Simulation summary

| compound | symmetry | case | observed | functional | remark | result |
|---|---|---|---|---|---|---|
| Cs2LiInCl6 | Fm-3m | - | Cs2LiInCl6 (R-3m): volume = 28.02 Å³/atom (diffraction) | PBEsol | - | volume 26.7 Å³/atom |
| cobalt carbodiimide | P63/mmc | - | - | MACE-MPA-0 (machine-learned potential) | without LO-TO splitting | top optical phonon 1917 cm-1 |
| Li2ThSnSe4 | P2/m | - | - | PBEsol | - | shear modulus (Hill average) 20.67 GPa; Young's modulus (Hill average) 52.94 GPa; Poisson's ratio (Hill average) 0.280; longitudinal speed of sound in a polycrystal 3.390 km/s; transverse speed of sound in a polycrystal 1.873 km/s |
| BaPbBO3Br | P3 | (0001) plane strained biaxially by +2.4%, remaining dimensions unchanged | - | r²SCAN | - | lowest optical phonon at the zone centre (negative if imaginary) 50.35 cm⁻¹; mean electronic relative permittivity 3.056; long-wavelength refractive index (mean over directions) 1.748; birefringence (extraordinary less ordinary index) -0.043 |
| CaCu2Zn3 | P6/mmm | - | - | HSE06 | doubtful: it includes the strain energy of another functional's geometry | energy of formation -0.19 eV/atom |
| ordered Hg0.8Mg0.2S | R-3m | - | - | HSE06 | - | volume 20.3 Å³/atom |
| BiSbAs2 | R3m | +1% uniaxial strain along [1-100] | - | optPBE-vdW | - | volume 30.1 Å³/atom |
| MgYCuP2 | P3m1 | - | - | PET-MAD-S 1.6 (machine-learned potential) | without LO-TO splitting | top optical phonon 365 cm-1 |